Computed values

Crystal	Symmetry	System	measured	Theory	Remark	Result
tetragonal Na2TiFCl4	P4/mmm, No. 123	-	-	SevenNet-l3i5 (machine-learned potential)	without LO-TO splitting	highest zone-center phonon frequency 572 cm⁻¹
monoclinic RhNi2Pt2	C2/m, No. 12	-	-	SCAN+rVV10	-	calculated band gap 0.00 eV
cubic MnFe11Ir4	Pm-3m, No. 221	+1.6% biaxial strain in the (001) plane	-	PET-OMat-S (machine-learned potential)	-	volume 12.9 Å³ per atom
tetragonal CoRuCuAl2	P4mm, No. 99	+3.6% shear strain between [001] and [100]	-	HSE03	-	density of states within about 0.2 eV of the Fermi level 0.538 states/eV per atom
orthorhombic Hf2PdP	Cmcm, No. 63	-	-	BEEF-vdW	-	volume 18.8 Å³ per atom
tetragonal MoIrCo3Ni3	P-4m2, No. 115	-	-	DFT-HSE06	doubtful	volume 12.4 Å³ per atom
triclinic K3NaAg2SbBi	P1, No. 1	-	-	PET-OMat-S (machine-learned potential)	-	transverse speed of sound in a polycrystal 1.303 km/s; elastic Debye temperature 133.5 K
trigonal Co3Ni5Sn4	P3m1, No. 156	-	-	DFT-r2SCAN	-	volume 13.7 Å³ per atom
orthorhombic Rh5Al3	Cmmm, No. 65	-	-	PET-MAD-S 1.6 (machine-learned potential)	-	volume 13.5 Å³ per atom
TaNbAgCo3	R3m	-	-	MACE-MPA-0 (machine-learned potential)	-	formation energy 0.15 eV per atom
tetragonal W2RuPt9	P4/mmm, No. 123	-	-	DFT-r2SCAN	-	density 20.29 g/cm³; mean distance to the nearest neighbour 2.725 Å; lattice constant a 3.945 Å; lattice constant c 11.69 Å; mean distance from the Ru site to its 12 nearest neighbours 2.797 Å
orthorhombic ZrTaW	Imma, No. 74	-	-	DFT-PBEsol	-	volume 18.9 Å³ per atom
monoclinic NbSnS2Se2	C2/m, No. 12	+1.5% shear strain between [010] and [001]	-	r2SCAN+D3(BJ)	-	mean distance to the nearest neighbour 2.556 Å; shortest distance from Nb to its first shell of neighbours 2.491 Å; longest distance from Nb to its first shell of neighbours 2.606 Å
rhombohedral BaNi3	R-3m, No. 166	-	-	DFT-PBEsol	-	volume 18.7 Å³ per atom
hexagonal ZrNiSi	P6_3mc, No. 186	-	-	DFT-r2SCAN	-	volume 15.2 Å³ per atom
rhombohedral KTlI2	R-3m, No. 166	at 6 GPa	-	GLLB-SC	-	mean electron effective mass 0.68 electron masses
tetragonal Co7GeSi6	P4/mmm, No. 123	-	-	vdW-DF2	doubtful: it includes the strain energy of another functional's geometry	formation energy 0.08 eV per atom
trigonal BeZn2Se2Te	P3m1, No. 156	-	-	r2SCAN0	-	calculated smallest direct gap 2.663 eV
tetragonal Ba4SnCl10	I4/m, No. 87	-	-	PET-MAD-S 1.6 (machine-learned potential)	-	bulk modulus 34 GPa
trigonal ZrSe2O6	P-3m1, No. 164	-1.5% biaxial strain in the (0001) plane	-	DSH	-	calculated band gap 6.65 eV
rhombohedral ZnO	R3m, No. 160	-3% biaxial strain in the (10-10) plane	unstrained ZnO (wurtzite, P63mc): hole mass = 0.59 m_e (single value)	DFT-PBEsol	-	hole mass (harmonic mean over directions) 0.368 m_e; energy relative to the unstrained cell 12.48 meV/atom; mean in-plane stress, positive in tension -5.351 GPa
rhombohedral PtB	R-3m, No. 166	-	PtB (P63/mmc): volume = 9.91 Å³/atom (diffraction)	r2SCAN+rVV10	-	volume 11.6 Å³ per atom
triclinic C28H12F4N4O2S2	P-1, No. 2	at 1 GPa	C28H12F4N4O2S2 (P-1) at ambient pressure: volume = 11.58 Å³/atom (298 K, diffraction)	r2SCAN+D3(BJ)	-	volume 10.3 Å³ per atom
orthorhombic ZrHf2S	Cmcm, No. 63	-	-	vdW-DF-cx	-	density of states within about 0.2 eV of the Fermi level 0.571 states/eV per atom
trigonal Bi4As2Se3	P-3m1, No. 164	-	-	HSE06+D3	-	volume 27.8 Å³ per atom
orthorhombic Zr3NiO	Cmcm, No. 63	+0.5% uniaxial strain along [100]	-	EV93	-	density of states within about 0.2 eV of the Fermi level 0.711 states/eV per atom
rhombohedral ordered Cd0.5Hg0.5S0.5Se0.5	R3m, No. 160	-	-	PET-OMat-S (machine-learned potential)	-	volume 28.4 Å³ per atom
tetragonal RePd5Ge	P4/mmm, No. 123	-	-	DFT-r2SCAN	doubtful: the run may have ended in a false, metastable or unconverged electronic or spin state	density of states within about 0.2 eV of the Fermi level 0.975 states/eV per atom
InGa3Al4N8	P3m1	+0.75% uniaxial strain along [0001]	-	DFT-PBEsol	-	hole mass (harmonic mean over directions) 0.761 m_e; energy relative to the unstrained cell 0.633 meV/atom; uniaxial stress, positive in tension 2.492 GPa
pseudocubic Si3P4	P-43m, No. 215	-	-	PET-OMat-S (machine-learned potential)	-	volume 18.8 Å³ per atom
trigonal NiPb4	P3_121, No. 152	on the lattice of NiSn4	-	DFT-r2SCAN	-	density of states within about 0.4 eV of the Fermi level 0.425 states/eV per atom
tetragonal NpOs2Si2	I4/mmm, No. 139	-	-	DFT (LDA)	-	volume 15.9 Å³ per atom